formula, symmetry, method, remark, result, experiment
LiBa4Ga5Se12, "P-42_1c, tetragonal", LAK, -, lattice constant a 13.899 Å; lattice constant c 6.645 Å, "a = 13.591, c = 6.515 Å (93 K, diffraction)"
Mn3Al2Si3O12, Ia-3d, r²SCAN+rVV10, -, lattice constant a 11.580 Å, "a = 11.614 Å (spessartine, synthetic end member)"
YTe3, Cmcm, rev-vdW-DF2, -, lattice constant a 4.321 Å; b-axis length 25.609 Å; lattice constant c 4.329 Å, -
eskolaite (chromium sesquioxide), -, HSEsol, "of the electrons alone, at long wavelengths", refractive index n 2.32; Δn 0.0431, "refractive index 2.5 (eskolaite, approximate value)"
EuIr2Si2, "I4/mmm, tetragonal", r2SCAN, -, speed of sound for longitudinal waves 5.00 km s⁻¹, -
RuO2, P42/mnm, revPBE, -, heat of formation -0.86 eV atom⁻¹, formation enthalpy -72.8 kcal/mol (298 K)
calcite calcium carbonate, -, PBE, "of the electrons alone, at long wavelengths", refractive index n 1.65; Δn 0.186, "refractive index 1.63 (powder, filler pigment), size of the birefringence 0.172 (chalk pigment)"
ScNi2, "Fd-3m, cubic", PBEsol, -, heat of formation -0.54 eV atom⁻¹, "formation enthalpy -129 kJ/mol (give or take 0.024, by direct synthesis calorimetry)"
orthorhombic lanthanum rhodium oxide, -, LDA, -, computed minimum direct band gap 0.60 eV, "band gap 1.6 eV (perovskite, approximate value)"
hexagonal dipalladium silicide, -, revPBE+D3, -, volume per atom 13.6 Å3/atom, volume 13.94 Å³/atom (diffraction)
cubic barium difluoride, -, revPBE+D3, -, optical permittivity ε_opt 2.32, electronic permittivity 2.09
NaBH4, P42/nmc, AM05, -, polycrystalline shear modulus G 9.80 GPa; E (polycrystalline average) 24.8 GPa; isotropic Poisson ratio ν 0.266, -